Simulation summary

At the GW (G0W0@PBE) level, Ga₃ScO₆ (gallium scandium oxide) in R3 shows a calculated Eg of 4.63 eV.
According to SevenNet-l3i5+D3(BJ) (machine-learned potential), HfSnS4 in P2/m (-1.5% biaxial strain in the (100) plane) has a total energy per atom referenced to zero strain of 4.653 meV/atom and a mean in-plane normal stress in the tension-positive convention of -2.312 GPa.
At the GGA-PBEsol level, HfTiV₂O₈ (hafnium titanium vanadium oxide) in Cm shows a V/N of 11.8 Å³ per atom.
At the PET-OMAD-S (machine-learned potential) level, Y₄Pd₄SiBi in P4/m shows a min. optical phonon freq. at Γ (imag. as negative) of 53.31 cm-1.
At the LDA level, Ga₄PAs₂Sb in R3m (remark: doubtful) shows a mean density of states in a window of roughly ±0.2 eV centred on EF of 0.022 states/eV per atom.
According to r²SCAN, ZrC (zirconium carbide) in P6₃/mmc (at p = 15 GPa) has a change in cell volume of -5.712 %.
At the GGA-PBEsol level, In₂Ga₂Al₃Sb₇ (indium gallium aluminum antimonide) in I-4m2 shows an average electron effective mass of 0.03 m₀.
According to GGA-PBE, M'-YTaO₄ in P2/c (biaxially strained by -0.8% in the (001) plane) has a lattice parameter a of 5.107 Å, a unit-cell edge length b of 5.495 Å, a unit-cell parameter c of 5.363 Å, a mass density of 7.414 g cm⁻³, a ⟨dNN⟩ of 1.988 Å and a minimum first-shell distance around O of 1.882 Å. In experiments on YTaO4 (M' monoclinic, P2/c), the density is 7.55 g/cm³ (lightly doped phosphor). In experiments on YTaO4 (P2/c), a = 5.109, c = 5.296 Å (powder, synchrotron X-ray diffraction, on the paper's own axes).
According to PET-OMAD-S+D3(BJ) (machine-learned potential), Mg3SeTe2 in P3m1 has a V/N of 29.6 Å³ per atom.
At the HSE level, MgCd2Se3 in P3m1 (P3m1 order with 33% unlike pairs) shows a calculated direct gap Eg,dir of 1.894 eV.
According to r²SCAN, Mg₂CdZn₃O₆ (magnesium cadmium zinc oxide) in Cm has a lattice parameter a of 12.01 Å, a unit-cell edge length b of 3.303 Å, a unit-cell parameter c of 7.790 Å, a mass density of 5.027 g cm⁻³, a ⟨dNN⟩ of 1.983 Å and an angle β between the conventional lattice vectors a and c of 104.4 deg.
At the PBE0@PBE level, Ge₄S₂SeTe in Pm ((001) plane strained biaxially by +2%, remaining dimensions unchanged) shows a calculated direct gap Eg,dir of 1.892 eV.
At the GGA-PBEsol level, ZrGeO₄ in P-4m2 (remark: doubtful: it includes the strain energy of another functional's geometry) shows an E_form of -2.35 eV atom⁻¹.
At the GGA-PBEsol level, Rb2Pd3Se4 in Fddd shows a lattice parameter a of 6.347 Å, a unit-cell edge length b of 11.08 Å, a unit-cell parameter c of 26.95 Å, a mass density of 5.652 g cm⁻³, a ⟨dNN⟩ of 2.708 Å and a minimum first-shell distance around Se of 2.453 Å. As measured, it has a = 11.075, b = 27.094, c = 6.355 Å (orthorhombic Fddd, layered kagome, powder XRD, on the paper's own axes).
At the PET-OMAD-S (machine-learned potential) level, a nanosheet of MoSSe shows a min. optical phonon freq. at Γ (imag. as negative) of 122.4 cm-1.
According to rSCAN, ScAlBi₂ intermetallic in R-3m has a calculated Eg of 0.00 eV.
At the PET-OMAD-S (machine-learned potential) level, ordered W₀.₅Mo₀.₅N in P-3m1 shows a K0 of 358 GPa.
According to GGA-PBEsol, BiAlO₃ (bismuth aluminum oxide) in I4/mcm has a reciprocal of the direction-averaged inverse hole effective mass of 1.506 m₀.
According to GGA-PBEsol, In₅Al₂As₅Sb₂ in R3m has an E_form of -0.18 eV atom⁻¹.
According to GGA-PBE, Sn₆Ge₂SSe₅Te₂ in Pm has a calculated direct gap Eg,dir of 0.945 eV.
At the GGA-PBE level, YGa3 in Pm-3m (on the lattice of YAl3) shows a calculated Eg of 0.00 eV.
At the r²SCAN level, LaGa2 in P6/mmm shows a V/N of 23.9 Å³ per atom. In the lab, it shows a volume of 23.72 Å³/atom (293 K, diffraction).
At the PBE+D3(BJ) level, HfVS₄ (hafnium vanadium sulfide) in P-3m1 (biaxially strained by +2% in the (0001) plane) shows a mean density of states in a window of roughly ±0.4 eV centred on EF of 0.423 states/eV per atom, a spin polarization near EF of 79.81 %, a largest local magnetic moment (spin contribution) of 1.161 Bohr magnetons and a mean in-plane normal stress in the tension-positive convention of 3.031 GPa.
According to GGA-PBEsol, TiP (titanium phosphide) in Fm-3m has a calculated Eg of 0.00 eV.
At the GGA-PBE level, Te₂MoSe₉ in Cmmm shows an E_form of 0.38 eV atom⁻¹.
According to GGA-PBEsol, MoReS₂Se₂ in P3m1 has a mean density of states in a window of roughly ±0.4 eV centred on EF of 0.451 states/eV per atom, a spin polarization near EF of 8.68 % and a largest local magnetic moment (spin contribution) of 0.401 Bohr magnetons.
At the LDA level, MgSnO3 in R32 (+2.4% uniaxial strain along [11-20], other dimensions held) shows a total energy per atom referenced to zero strain of 5.640 meV/atom and a longitudinal stress in uniaxial tension (+) or compression (−) of 6.649 GPa.
At the r²SCAN level, CsInS₂ (cesium indium sulfide) in I4/mcm shows a mass density of 4.220 g cm⁻³, a ⟨dNN⟩ of 2.752 Å, a lattice parameter a of 8.407 Å, a unit-cell parameter c of 6.945 Å and an avg. NN distance at the Cs site (10 neighbors) of 3.600 Å.
According to HSE, Ba2TiSnO6 in P4/mmm (+2% uniaxial strain along [001]) has a calculated direct gap Eg,dir of 4.258 eV.
At the GGA-PBEsol level, ordered GeS₀.₁₂₅Te₀.₈₇₅ in Pmmm shows a V/N of 24.9 Å³ per atom.
At the GGA-PBEsol level, NbMoCN in Pmm2 shows a mean density of states in a window of roughly ±0.4 eV centred on EF of 0.368 states/eV per atom.
According to LDA, Hg₃Zn₃TeS₂Se₃ in P31m has a V/N of 24.8 Å³ per atom.